DFT results

compound; symmetry; system; functional; remark; result; observed
HfNb2CN2; P-3m1; Si substituting for C, 1 in 4; GGA-PBEsol; -; density of states within about 0.4 eV of the Fermi level 0.355 states/eV per atom; -
GeRu4Si; Pmn2_1, No. 31; -; GGA-PBE; doubtful: it includes the strain energy of another functional's geometry; energy of formation -0.17 eV per atom; -
Ag2BC; P-6m2, No. 187; -; LAK; doubtful: it includes the strain energy of another functional's geometry; energy of mixing from AgB and AgC in the P63/mmc structure -81.56 meV/atom; -
Pb6S5Se; C2/m; (010) surface, 18.9 Å film; r²SCAN; doubtful: it includes the strain energy of another functional's geometry; surface energy 0.46 J/m²; -
As2GaIn; P3m1, No. 156; Cd_In center (site 1 of 2), substituted fraction x = 1/8; DFT-LDA; -; substitution energy 0.57 eV; -
Mo2Se3S; -; sheet; HSE; -; calculated band gap 2.21 eV; -
hcp elemental cadmium; P6_3/mmc, No. 194; -; DFT-LDA; -; density of states within about 0.2 eV of the Fermi level 0.229 states/eV per atom; -
Sn; I4/mmm; -; r²SCAN+rVV10; -; bulk modulus 41 GPa; Sn (β (white tin), I41/amd): bulk modulus 54.18 GPa
AlGaN2; Pmn2_1, No. 31; O_N center (next to 3 Al and 1 Ga), substituted fraction x = 1/16; DFT-LDA; -; "net spin moment of the cell 0.902 μB; largest spin moment on one atom 0.177 μB"; -
In3AsSb2; Imm2; (010) surface, 6.9 Å film; PBE+D3; -; calculated smallest direct gap 0.636 eV; -
Bi2Sb2SeTe5; Cm; -; PET-OMAD-S (machine-learned potential); -; bulk modulus 33 GPa; -
Mg3SSeTe(11-20) surface; P3m1, No. 156; t_film = 8.5 Å; HSE06@PBE; -; electron affinity 3.10 eV; -
AlN3ScY; P1, No. 1; -; r²SCAN; -; "lattice constant a 3.185 Å; lattice constant b 5.529 Å; lattice constant c 8.405 Å"; -
face-centered cubic cobalt metal(111) surface; -; t_film = 12.2 Å; revPBE; -; "density of states within about 0.2 eV of the Fermi level 0.963 states/eV per atom; spin polarisation near the Fermi level -69.46 %; largest spin moment on one atom 1.839 μB"; -
MgO3Zn2; Cmc2_1, No. 36; Va_O^× center (site 3 of 3), simulation box of 24 atoms; HSE06@PBE; -; "calculated widest gap near the Fermi level 2.353 eV; calculated gap between filled and empty levels 2.353 eV"; MgO3Zn2 (alloy, P63mc): band gap 3.99 eV (film, optical transmission)
Y2Pt2BiSb; R3m; -; GGA-PBE; without LO-TO splitting; top optical phonon 184 cm⁻¹; -
C2SiTi; P6_3mc, No. 186; -; GGA-PBEsol; -; lowest optical phonon at the zone centre (negative if imaginary) 103.1 cm⁻¹; -
Ru2GeSi; P21; (100) surface, 4.8 Å film; GGA-PBEsol; -; surface energy 1.97 J/m²; -
Zr3Si3N8; R3; neutral F interstitial, 28-atom cell, from the pure elements; GGA-PBEsol; -; defect formation energy -1.81 eV; -
ILiOPb; C2/m, No. 12; -; r²SCAN+rVV10; -; calculated band gap 2.77 eV; -
zirconium titanate; I4_1/a, No. 88; -; GGA-PBEsol; -; mean electron mass 1.89 electron masses; -
HfIrSi2; Pmn2_1, No. 31; Ga_Si center (next to 3 Hf, 4 Ir and 3 Si), substituted fraction x = 1/16; GGA-PBE; -; density of states within about 0.4 eV of the Fermi level 0.394 states/eV per atom; -
4H-SiC; P63mc; -; PET-OMAD-S (machine-learned potential); -; volume 10.4 Å³ per atom; SiC (R3m): volume 10.36 Å³/atom (diffraction)
Hf6Co3NiSi6; Cm; -; SevenNet-l3i5 (machine-learned potential); -; "shear modulus (Hill average) 68.32 GPa; Young's modulus (Hill average) 181.7 GPa; highest zone-centre vibration of the computed cell 397.1 cm⁻¹; energy of mixing from Hf3Co2Si3 and Hf3Ni2Si3 in the Cmcm structure -2.041 meV/atom; Poisson's ratio (Hill average) 0.330; longitudinal speed of sound in a polycrystal 5.175 km/s"; -